Simulation summary

VGaO3 (P63/mmc), (10-10) surface, 5.5 Å film; SevenNet-0 (machine-learned potential); surface formation energy: 0.87 J/m^2
K2PtTe2 (Immm); DFT-PBEsol; calculated band gap: 0.71 eV
Fe7Ni2, (0001) film, about 7 Å thick ({111} on the underlying cubic axes), with Mn for the outermost Fe; DFT-PBEsol; ⟨dNN⟩: 2.364 angstrom; thickness d from the bottommost to the topmost atom: 6.578 angstrom; substituent–host NN distance in the slab: 2.523 angstrom
(10-10) Zn2CdS2Se surface (P63mc), 6.8 Å film; HSEsol; calculated min. direct gap: 2.736 eV
Mn2CaSb2 (P-3m1); DFT (LDA) (remark: not the ground state); electronic DOS in a window of about ±0.2 eV centered on the Fermi energy: 1.147 states/eV per atom; spin polarization near the Fermi level: -38.98 %; maximum site-projected spin moment: 3.030 μB; vs observed: ordered moment = 2.8 μB (trigonal CaAl2Si2-type, for Mn, neutron diffraction)
Cu2MnSiSe4 (Pmn21), Co substituting for Cu, 1 in 8; DFT-HSE06; lattice constant a: 7.952 angstrom; b: 6.835 angstrom; c: 6.542 angstrom; average distance from the dopant site to its 4 nearest neighbors: 2.455 angstrom; ΔV/V (per-atom volumes): 0.178 %
SnWMoSeS5 (Cm); SOGGA (remark: doubtful: it includes the strain energy of another functional's geometry); mixing energy relative to SnWMoS6 and SnWMoSe6 in the Cm structure: -1.938 meV per atom
(100) Zn2Ca2Sr surface (I4/mmm), 7.4 Å film; TM; work function Φ: 2.72 eV
LaPt (Cmcm), (100) surface, 3.9 Å film; DFT-r2SCAN; surface formation energy: 0.99 J/m^2
K2H2FeOF5 (C2/c), point defect Ca_K, 1 in 8; DFT-r2SCAN; lattice constant a: 9.602 angstrom; b: 7.746 angstrom; c: 7.869 angstrom; average distance from the dopant site to its 7 nearest neighbors: 2.386 angstrom; ΔV/V (per-atom volumes): -2.265 %
Pd5NbMg4 (P4/mmm); r2SCAN-L (remark: doubtful: it includes the strain energy of another functional's geometry); heat of formation: -0.58 eV/atom
Sc2S3 (P-3m1), 2D slab, 1 layer; G0W0+BSE; exciton binding energy (lowest direct state): 0.750 eV; EX (lowest bright state): 3.637 eV
Sn4HfSSe9, point defect Al_Sn (site 2 of 4) in a sheet, 12.5% Al; DFT-r2SCAN; thickness d from the bottommost to the topmost atom: 3.356 angstrom; average distance from the dopant site to its 6 nearest neighbors: 2.580 angstrom; ΔA_atom/A_atom: -1.749 %
Ga3In3AsP5 (Pm); r2SCANh; calculated band gap: 1.83 eV
(010) SnAuSbTe3 surface (P21/m), 6.4 Å film; DFT-PBEsol; ionisation energy: 4.82 eV
ZrGe5N8 (I-4), neutral N vacancy (next to 3 Ge), 28-atom cell; DFT-HSE06; calculated widest DOS gap near the Fermi level EF: 0.697 eV; calculated energy of the lowest unoccupied state relative to the highest occupied state: 0.450 eV; total spin moment ms of the cell: 1 μB; maximum site-projected spin moment: 0.132 μB
MoSi2-type Au2Al (I4/mmm), Mn substituting for Al, 1 in 9; AM05+SOC; electronic DOS in a window of about ±0.4 eV centered on the Fermi energy: 0.257 states/eV per atom; total spin moment ms of the cell: 3.86 μB; maximum site-projected spin moment: 3.714 μB; highest atom-resolved orbital moment mL in absolute value: 0.007 μB
Ga2In5Te5Se2 (P1); DFT-PBEsol; lattice constant a: 4.195 angstrom; b: 4.195 angstrom; c: 24.24 angstrom
MnCo4Al5 (P4/mmm); MACE-MPA-0 (machine-learned potential); B0: 157 GPa
GaCuGe (F-43m), point defect Cd_Ga, 1 in 8; DFT (LDA); electronic DOS in a window of about ±0.4 eV centered on the Fermi energy: 0.337 states/eV per atom
NiFe4Hf (F-43m); DFT-r2SCAN; density ρ: 9.713 g/cm³; ⟨dNN⟩: 2.542 angstrom; lattice constant a: 6.804 angstrom; Fe–neighbour distance averaged over the 6 closest atoms: 2.405 angstrom; Ni–neighbour distance averaged over the 6 closest atoms: 2.820 angstrom
PdCo3 (P4/mmm); PBEsol+DMFT; maximum dynamically screened moment of a d shell in the paramagnetic state: 1.427 μB; maximum instantaneous local moment of a d shell: 1.819 μB
Ta2NbTi5C6 (Amm2); DFT-r2SCAN; Nb–neighbour distance averaged over the 5 closest atoms: 2.190 angstrom
In2AuNi2 (P4/mbm), point defect Pb_In, 1 in 12; DFT-PBEsol; energy of substitution: 0.63 eV